Simulation summary

- galena (PbS): DFT (LDA) average volume per atom 24.5 Å³/atom; vs experimental value: volume = 25.98 Å³/atom (200 K, diffraction)